DFT results

| Crystal | Symmetry | Case | experiment | Functional | Remark | Result |
|---|---|---|---|---|---|---|
| colquiriite-type GaSrLiF$_6$ | - | - | - | r²SCAN+rVV10 | - | highest zone-centre vibrational wavenumber excluding the longitudinal-optical (LO) shift 590 cm⁻¹; fraction of the total IR intensity in the strongest line 20 %; integrated molar absorption coefficient of the strongest IR line 439 km/mol per formula unit; volume-normalised total infrared band strength 18.73 km/mol per Å³ |
| K2ZnO2 | Ibam | - | - | r²SCAN | - | pressure coefficient of the highest zone-center phonon frequency 8.81 cm⁻¹ per GPa; −∂ln ω/∂ln V of the highest-frequency phonon at Γ 0.92; pressure derivative of the highest Raman-active phonon frequency 8.81 cm⁻¹ per GPa; minimum Grüneisen parameter of zone-center modes above 50 cm⁻¹ 0.23; bulk modulus under hydrostatic pressure 52 GPa; highest zone-centre vibrational wavenumber excluding the longitudinal-optical (LO) shift 496 cm⁻¹ |
| CaI$_2$·H$_2$O | Imm2, No. 44 | - | - | HSE06 | - | calculated minimum direct band gap 4.28 eV |
| ReO$_3$ | P6$_3$22, No. 182 | - | - | phonons alone in r²SCAN, at 300 K | - | electronic mean free path ℓ at T = 300 K calculated with r²SCAN 13.8 nm |
| K$_5$P$_3$S$_8$ | P1, No. 1 | - | - | HSE06+D3 | - | E$_f$ -1.02 eV/atom |
| AgMoO$_6$As | Pna2$_1$, No. 33 | - | - | r²SCAN with independent particles and HSE06's gap | - | electronic contribution to the relative permittivity at the independent-particle level 4.33; reciprocal dispersive power 16.1; polarization anisotropy of the absorption onset 0.08 eV; absorption coefficient at 589 nm 0.00 per μm |
| phenacite (Be$_2$SiO$_4$) | - | - | formation enthalpy -2117 kJ/mol (298 K) | r²SCAN | - | E$_f$ -3.01 eV/atom |
| Au$_3$Ho | Pmmn, No. 59 | - | - | r²SCAN | - | mass density 16.08 g/cm³; energy above the convex hull of competing phases -23 meV atom⁻¹; DOS at E$_F$ 0.31 per eV per atom |
| Nb$_2$O$_5$ | Imm2, No. 44 | nonmagnetic calculation | Nb2O5 (high-temperature form, P2/m): formation enthalpy -454 kcal/mol (298 K) | r²SCAN | - | E$_f$ -2.80 eV/atom |
| AgBaP | P6$_3$/mmc, No. 194 | - | volume 25.76 Å³/atom (diffraction) | r²SCAN | - | volume per atom 26.2 Å³ per atom |
| NiThS2 | P3m1 | - | - | r²SCAN | - | electronic contribution to the dielectric constant 13.99; frequency of the lowest-lying optical mode 94 cm⁻¹; frequency of the highest optical mode at the Γ point (LO–TO splitting included) 335 cm⁻¹; refractive index for light polarised along the slowest principal axis 3.80; mean Born effective charge Z* of nickel -1.29 e |
| Cd$_2$Pt$_2$La | I4/mmm, No. 139 | - | - | PBEsol | - | mass density 11.75 g/cm³; DOS at E$_F$ 0.46 per eV per atom |
| KCu4S3 | Cmcm | - | - | PBE | - | current spin polarization (I$_{maj}$ − I$_{min}$)/(I$_{maj}$ + I$_{min}$) 0.0 %; ratio of the largest to the intermediate principal plasma frequency 3.7 |
| InRh$_2$Pa | Fm-3m, No. 225 | - | - | the learned potential PET-MAD, at its own relaxed structure and not DFT's | - | V$_0$ (MLIP-relaxed structure) 18.74 Å³ per atom; formation energy ΔE$_f$ with structures relaxed and evaluated by a machine-learned interatomic potential -0.780 eV/atom; MLIP energy above competing phases (MLIP-relaxed structures) 117 meV atom⁻¹ |
| Li2IBr | P3m1 | - | - | r²SCAN+D4 | - | frequency of the lowest-lying optical mode 21 cm⁻¹; frequency of the highest optical mode at the Γ point (LO–TO splitting included) 368 cm⁻¹; total width of the hyperbolic bands 91 cm⁻¹; frequency of the softest polar mode 21 cm⁻¹ |
| Cd$_2$La | P6/mmm, No. 191 | - | - | PBEsol | - | magnetization M 0.00 μB/atom |
| In$_2$MgLi$_2$ | R-3m, No. 166 | - | - | r²SCAN, for the best-conducting or the mean polarisation | above a zero of ε1 at 0.74 eV that is too damped to count | lowest plasmon energy for the most conductive or the average polarisation 11.55 eV |
| CdBaSb$_2$ | I4/mmm, No. 139 | - | density 6.56 g/cm³ (SrZnBi2 type, single crystal, X-ray density, X-ray diffraction) | r²SCAN+rVV10 | - | mass density 6.44 g/cm³; energy above the convex hull of competing phases 14 meV atom⁻¹; cohesive energy 3.05 eV/atom; DOS at E$_F$ 0.15 per eV per atom |
| Lu$_3$As$_2$Te | Immm, No. 71 | - | - | r²SCAN | - | minimum over directions of the r2SCAN phonon-limited resistivity ρ at 300 K 17.85 μΩ·cm; ρ$_{max}$/ρ$_{min}$ over crystal directions in r2SCAN 1.09; phonon-limited resistivity at 77 K from the Ziman formula (r2SCAN) 3.52 μΩ·cm; phonon-limited (1/ρ)(dρ/dT) at T = 300 K from r2SCAN 0.351 % per K; Drude relaxation time at 300 K (r2SCAN) 14.4 fs; unscreened plasma frequency ω$_p$ from the r²SCAN functional 4.24 eV |
| Zr$_5$Sb$_3$P | P6$_3$/mcm, No. 193 | - | - | a learned potential, at 300 K with vibrations, on a structure that the potential relaxed and DFT didn't | - | mean atomic volume at T = 300 K from a machine-learned force field with lattice vibrations 20.66 Å³ per atom |
| Ca$_2$P$_2$O$_7$ | C2/m, No. 12 | - | - | r²SCAN | - | bulk modulus of elasticity 99 GPa; G 47 GPa; E 121 GPa |
| FeOCl-type TiNBr | - | - | volume 18.26 Å³/atom (diffraction) | r²SCAN+rVV10 | - | volume per atom 18.2 Å³ per atom |
| Al$_5$CuSe$_8$ | F-43m, No. 216 | - | - | r²SCAN | - | high-frequency dielectric constant ε$_∞$ (r2SCAN) 7.40 |
| GaZn$_2$Nb | P4$_2$/mmc, No. 131 | - | - | r²SCAN | - | r2SCAN resistivity of a square wire of width 8 nm at 300 K 26.7 μΩ·cm |
| NaGe | C2/c | - | NaGe (monoclinic, P21/c): density 3.09 g/cm³ | r²SCAN | - | mass density 3.23 g/cm³; energy above the convex hull of competing phases -82 meV atom⁻¹; cohesive energy 2.69 eV/atom |
| KBr3 | Pnma | - | - | r²SCAN+rVV10 | - | mass density 3.67 g/cm³; energy above the convex hull of competing phases -43 meV atom⁻¹; cohesive energy 2.38 eV/atom |
| Zn$_4$RbAs$_3$ | P4/mmm, No. 123 | - | Zn4RbAs3 (P4/mmm): thermal conductivity 1.61 W/(m K) (polycrystal, doped, 97% dense, 312 K, less the electrons' part, laser flash) | Boltzmann equation in r²SCAN | - | directionally averaged lattice thermal conductivity κ$_L$ at 300 K from the r2SCAN phonon BTE 1.52 W m⁻¹ K⁻¹; ratio of κ$_L$ in the most conductive direction to that in the least conductive at 300 K (Boltzmann transport, r²SCAN) 3.59; κ$_{lat}$ along the lowest-conductivity axis (T = 300 K, BTE, r²SCAN) 0.56 W m⁻¹ K⁻¹ |
| ScLuS$_2$ | Pmmn, No. 59 | - | - | r²SCAN | - | magnetization M 0.00 μB/atom |
| K$_2$ZnTe$_2$O$_6$ | R-3m, No. 166 | - | - | r²SCAN | - | E$_f$ -1.46 eV/atom |
| MoKO$_3$F | Pnma, No. 62 | - | - | PBEsol | - | E$_f$ -2.27 eV/atom |
| Li2ZnB2 | R-3m | - | - | r²SCAN | - | mass density 2.81 g/cm³; energy above the convex hull of competing phases 123 meV atom⁻¹; cohesive energy 3.52 eV/atom; DOS at E$_F$ 0.22 per eV per atom |
| Be$_2$Pt$_2$Rb | I4/mmm, No. 139 | - | - | r²SCAN | - | E$_f$ -0.22 eV/atom |